uzonite (tetraarsenic pentasulfide), (111) surface by r²SCAN+rVV10 → E_surf 0.19 J/m^2
Zr3Te2 in I4/mmm, (001) surface by r2SCAN meta-GGA → workfunction 4.17 eV
HfNb2H4 in I41/a, tetragonal by r2SCAN meta-GGA → total magnetic moment per atom 0.00 Bohr magnetons per atom
Sc4SiS2 in Cmcm by r2SCAN meta-GGA → atomic volume 19.3 Å3/atom
2H-silver aluminum oxide by AFQMC on cohesion (with the RPA's size correction) → AFQMC cohesive energy 5.15 eV/atom, fraction of the cohesive energy due to electron correlation 38.3 %
MgZn2Te3 in Cc, monoclinic by TASK → computed electronic band gap 3.05 eV
Ca4Se3Cl2 in R-3m, rhombohedral by r²SCAN+rVV10 → computed electronic band gap 2.91 eV
(110)-oriented cubic Sc3In surface by r2SCAN meta-GGA → workfunction 3.70 eV
PbTe2 in I4/mcm, tetragonal by r²SCAN+rVV10 → E_f -0.28 eV/atom
(010)-oriented Ba2Ta2O7 surface in Cmcm, orthorhombic by r2SCAN meta-GGA → IP 7.08 eV
Na2Cd(SO4)2·2H2O in P21/c by HSE06 hybrid DFT → computed direct gap Eg^dir 6.42 eV
Ni5Ir in C2/m, (310) surface by r2SCAN meta-GGA → E_surf 2.12 J/m^2
Hf6Co23 in Fm-3m, cubic by r2SCAN meta-GGA → E_f -0.21 eV/atom
(10-11)-oriented CaAuSb surface in P63mc, hexagonal by r2SCAN meta-GGA → E_surf 0.64 J/m^2
MnIr5 in C2/m, monoclinic by r2SCAN meta-GGA → G 192 GPa, Young's modulus E 478 GPa
C4H12NBr in P4/nmm, tetragonal by HSE06 hybrid DFT → computed direct gap Eg^dir 6.16 eV
YPd4Al8 in I4/mmm, tetragonal by BEEF-vdW → atomic volume 16.5 Å3/atom
magnesium zirconium trioxide in R-3, rhombohedral by HSE06 hybrid DFT → E_f -3.21 eV/atom
LiPtBi in F-43m, cubic by MS2 → atomic volume 20.7 Å3/atom
(021)-oriented LiPbCl3 surface in Cmcm, orthorhombic by r²SCAN+rVV10 → E_surf 0.38 J/m^2
rocksalt thorium monophosphide by DFT (PBEsol) → G 57 GPa, Young's modulus E 147 GPa
Li3Ca2SbO6 in C2/m, monoclinic by r2SCAN meta-GGA → E_f -2.42 eV/atom
La3SnI3 in I4132, cubic, compare: elements by DFT-LDA → LDA-calculated energy gap 0.00 eV
HoFe2Al in R-3m, rhombohedral by r2SCAN meta-GGA → atomic volume 16.2 Å3/atom
Ba3P14 in P21/c, monoclinic by r2SCAN meta-GGA → total magnetic moment per atom 0.00 Bohr magnetons per atom
(21-31)-oriented Th2TiAl3 surface in R-3m, rhombohedral by r2SCAN meta-GGA → E_surf 1.48 J/m^2
zirconium trisulphide in P21/m, monoclinic by r²SCAN+rVV10 → E_f -1.44 eV/atom; vs observed: formation enthalpy -619.8 kJ/mol (powder, assessed value from Chemical Thermodynamics of Zirconium)
YCo6Ga6 in Immm, orthorhombic by r2SCAN meta-GGA → atomic volume 13.8 Å3/atom
CoGaGe in Pnma, (212) surface, no spin by r2SCAN meta-GGA → E_surf 1.07 J/m^2
Hf4C3P in R-3m, rhombohedral by r2SCAN meta-GGA → total magnetic moment per atom 0.00 Bohr magnetons per atom
CdZnSi2As4 in I-4, tetragonal by r2SCAN meta-GGA → r2SCAN electronic dielectric constant 11.29
Sc3Te2 in Pnma, orthorhombic by r2SCAN meta-GGA → G 45 GPa, Young's modulus E 113 GPa